Simulation summary

At the hybrid DFT (HSE06) level, T2-MgAl2C2 shows a calculated smallest direct gap of 3.877 eV.
At the mTASK level, SbOF [P21] shows a calculated smallest direct gap of 4.662 eV.
According to hybrid DFT (HSE06), Ti3GeO8 [C2/m] has a calculated smallest direct gap of 3.015 eV.
At the DFT (r2SCAN) level, α-ZnP2 (+1.5% [001]/[100] shear strain) shows a calculated smallest direct gap of 1.752 eV. Experimentally, unstrained ZnP2 (P43212) has a smallest direct gap of 2.46 eV (at an unstated temperature).